First-principles data

Compound; Space group; lab value; Functional; Mean atomic volume [Å3/atom]
antifluorite diberyllium boride; -; volume = 8.49 Å³/atom (diffraction); r²SCAN; 8.0
Ca2TiO4; Fd-3m; -; HSE06; 13.4
SrMg2Si2O7; C2/c; -; r²SCAN; 12.5
W2Si3O12; Pbcn; -; r²SCAN; 13.8